Computed values

| Formula | Symmetry | expt. | Theory | Remark | Result |
|---|---|---|---|---|---|
| LiSi2N3 | Cmc2_1, No. 36 | - | HSE06 | - | computed least direct gap 6.97 eV |
| α-cristobalite silica | P4_12_12, No. 92 | density = 2.3 g/cm³ (cristobalite, listed as specific gravity); SiO2 (P42/mnm): optical gap = 8.75 eV (single crystal, 290 K, optical absorption threshold) | PBE0 | - | computed least direct gap 8.17 eV; density 2.19 g/cm³; energy above competing phases -374 meV/atom |
| CuMgMo2N3 | P-6m2, No. 187 | - | r2SCAN | - | volume 10.8 Å³/atom |
| CaCo3Cu5 | P2/m, No. 10 | - | r2SCAN | the magnetic order is undecided | largest atomic moment 2.11 μB; magnetisation 0.54 T; size of the spin polarisation at Fermi level 44 %; lead of parallel spins over the best other order 0.0 meV per magnetic atom |